Computed values

compound  symmetry  case  theory  result  measured
Au1 Ti3  P4/mmm, no. 123  -  MS-PBEl  computed band gap 0.00 eV  Au1 Ti3 (A15, Pm-3n): band gap 0 eV (a metal, no gap)
Ag2 Ru1 Sc3  P4/mmm, no. 123  uniaxial strain ∥ [001]: +1%  PBEsol  lowest ω_opt(Γ) (< 0 if imaginary) 77.10 cm⁻¹  -
Cd2Zn4S3Se3  P3m1  +1% biaxial strain in the (10-10) plane, other dimensions held  DD-RSH-CAM  computed smallest direct gap 2.126 eV  -
MgCd2ZnTe4  P-42m  -  LDA  electron band mass 0.08 m0  -
HfCuIn  Immm  -  HSE06  density of states within about 0.2 eV of the Fermi energy 0.563 states/eV per atom  -
2H-barium nickelate  -  uniaxial strain ∥ [0001]: -2%  r2SCAN  average volume per atom 13.0 Å³/atom  unstrained BaNiO3 (P63/mmc): volume 13.20 Å³/atom (diffraction)
Ga4NPAs2  P-4m2  -  r2SCAN  computed smallest direct gap 0.383 eV  -
Al3 In1 P3 Sb1  P3m1, no. 156  -  r2SCAN  average volume per atom 23.9 Å³/atom  -
Al6 In1 N7  R3m, no. 160  uniaxial strain ∥ [0001]: +1%  rev-vdW-DF2  computed smallest direct gap 1.279 eV  -
Ag2 Al1 In5  I4/mmm, no. 139  -  MACE-MPA-0 (machine-learned potential)  lowest ω_opt(Γ) (< 0 if imaginary) -43.02 cm⁻¹  -
Ga2 Se3 Te1 Tl2  R3m, no. 160  -  LDA+SOC  average volume per atom 27.2 Å³/atom  -
Al6 B1 Ga1 N8  F-43m, no. 216  P = 3 GPa  TASK  computed smallest direct gap 4.524 eV  -